Calculated properties

Compound & Symmetry & System & Theory & Remark & Result & observed \\
\hline
VWSi2 & Pmmm & - & SCAN & - & mean density of states in a window of roughly ±0.2 eV centred on E$_{F}$ 0.627 states/eV per atom; mean Fermi velocity ⟨v$_{F}$⟩ 5.340 10⁵ m/s & - \\
FeNi$_{3}$Pt$_{3}$Ti & P$\bar{4}$m2 & - & MACE-MPA-0 (machine-learned potential) & - & B$_{0}$ 222 GPa & - \\
AgCu$_{5}$Pt$_{2}$ & Cmmm & (010) biaxial strain, ε = -1.5% & DFT (LDA) & doubtful & mean density of states in a window of roughly ±0.2 eV centred on E$_{F}$ 0.378 states/eV per atom & - \\
InN & - & at p = 3 GPa & PET-OMat-S (machine-learned potential) & - & G$_{Hill}$ 56.69 GPa; Hill-averaged Young's modulus 149.2 GPa; C$_{11}$ 218.2 GPa; C$_{12}$ 104.0 GPa; C$_{13}$ 90.91 GPa; C$_{33}$ 211.9 GPa & InN (P63mc): C11 225 GPa (film, grazing-incidence inelastic x-ray scattering), C13 108 GPa (film, grazing-incidence inelastic x-ray scattering), C33 265 GPa (film, grazing-incidence inelastic x-ray scattering); InN (wurtzite, P63mc) at ambient pressure: C12 104 GPa (300 K) \\
BaHfO$_{6}$SrZr & Pmmm & - & rVV10+U & - & electron effective mass m* 0.51 m0 & - \\
CaH$_{2}$O$_{2}$ & - & ultrathin sheet, strained -1.5% along both in-plane axes & DFT (r2SCAN) & - & conduction band minimum below the vacuum level 0.7 eV & - \\
SSeSn & - & ultrathin sheet & DFT-PBE & doubtful & conduction band minimum below the vacuum level 5.5 eV & - \\
As$_{2}$FeMo & Pmn2$_{1}$ & (100) biaxial strain, ε = -4.5% & PET-OMat-S (machine-learned potential) & - & volume per atom 15 A^3/atom & - \\
Ag$_{3}$Fe & Pm$\bar{3}$m & in the unit cell of AlAg$_{3}$ & DFT-PBEsol & - & net magnetic moment μ 0.8 μB/atom & - \\
Rh & - & - & DFT-PBE & - & mean density of states in a window of roughly ±0.4 eV centred on E$_{F}$ 1.456 states/eV per atom & - \\
ordered Hf$_{0.5}$Zr$_{0.5}$O$_{2}$ & P$\bar{4}$m2 & (001) biaxial strain, ε = +2.4% & hybrid DFT (HSE06) & - & theoretical band gap 5.4 eV & - \\
low clinoenstatite MgO$_{3}$Si & - & uniaxial strain ∥ [100]: +2.4% & rigid-ion Morse (force field) & - & volume per atom 11 A^3/atom & unstrained MgO3Si (P21/c): volume 10.45 Å³/atom (diffraction) \\
rhombohedral IKO$_{3}$ & - & - & DFT-PBE & - & theoretical min. direct gap 2.546 eV & IKO3 (P1): optical gap 4.02 eV (single crystal, 298 K, optical absorption edge) \\
B$_{2}$NP & Amm2 & at p = 2 GPa & HSE06@PBE & doubtful: the k-points may have missed a band edge, or a crossing of bands & theoretical band gap 1.7 eV & - \\
AlTaCo6 & P4/mmm & - & DFT (r2SCAN) & - & net magnetic moment μ 0.7 μB/atom & - \\
BaO$_{2}$SSn & P4/mmm & at p = 6 GPa & DFT-PBEsol & - & volumetric strain -5.318 % & - \\
Ga2Al2N3P & Cm & - & MACE-MPA-0 (machine-learned potential) & - & volume per atom 13 A^3/atom & - \\
BaO$_{6}$PbTi$_{2}$ & Cm & - & DFT (r2SCAN) & - & volume per atom 13 A^3/atom & - \\
ZrNb7N8 & C2/m & -1% biaxial strain in the (010) plane & DFT-PBE & - & theoretical band gap 0.0 eV & - \\
B2 ScRu & Pm-3m & - & DFT (r2SCAN) & - & mean density of states in a window of roughly ±0.2 eV centred on E$_{F}$ 0.825 states/eV per atom; mean Fermi velocity ⟨v$_{F}$⟩ 5.654 10⁵ m/s; G$_{Hill}$ 58.43 GPa; Hill-averaged Young's modulus 155.3 GPa; C$_{11}$ 266.4 GPa; C$_{12}$ 93.99 GPa & Young's modulus 155 GPa (B2) \\
TiTa2NbC4 & Cmmm & +0.8% biaxial strain in the (001) plane & MACE-MPA-0 (machine-learned potential) & - & E(ε) − E(0) 2.898 meV/atom; mean in-plane stress σ$_{∥}$ (positive = tensile) 5.214 GPa & - \\
Nb3MoRu5Co3 & Pmm2 & - & DFT-PBE & - & longest Nb bond length in the first coordination shell 2.924 angstrom & - \\
BrNW & - & ultrathin sheet & DFT-PBEsol & doubtful & work function 5.3 eV & - \\
WZ AsGa & - & (10$\bar{1}$0) biaxial strain, ε = -1% & Tersoff (force field) & - & E(ε) − E(0) 1.979 meV/atom; mean in-plane stress σ$_{∥}$ (positive = tensile) -1.417 GPa & - \\
CoFeMnPd & Amm2 & (001) biaxial strain, ε = +3% & DFT-PBE & - & unit cell dimension a 4.305 angstrom; unit-cell edge length b 6.171 angstrom; lattice parameter c 8.267 angstrom; theoretical density 8.352 g/cm^3; average nearest-neighbor distance 2.530 angstrom; shortest bond length from Mn to its first coordination sphere 2.544 angstrom & - \\
Al$_{6}$In & C2/m & - & DFT-PBEsol & - & mean bond length between the In site and its 12 nearest neighbours 3.010 angstrom & - \\
ordered Sc$_{0.5}$Al$_{0.5}$N & P3m1 & - & GW (G₀W₀@PBE) & - & theoretical min. direct gap 4.538 eV & - \\
NbPS$_{2}$Sc & R3m & - & DFT (r2SCAN) & - & mean density of states in a window of roughly ±0.2 eV centred on E$_{F}$ 0.434 states/eV per atom & - \\
BaTiO3 & Amm2 & -1.5% biaxial strain in the (010) plane & hybrid DFT (HSE06) & - & theoretical band gap 3.4 eV & unstrained BaTiO3 (tetragonal, P4mm): band gap 3.2 eV (approximate) \\
MgMn$_{3}$S$_{4}$ & P$\bar{4}$m2 & - & DFT (LDA) & - & volume per atom 20 A^3/atom & - \\
ordered HgSe$_{0.25}$Te$_{0.75}$ & P$\bar{4}$3m & uniaxial strain ∥ [111]: -1.2% & Stillinger-Weber (force field) & - & lowest ω$_{opt}$(Γ) (< 0 if imaginary) 53.22 1/cm & - \\
STeW & P6$_{3}$mc & - & GW (G₀W₀@PBE) & - & theoretical band gap 0.8 eV & - \\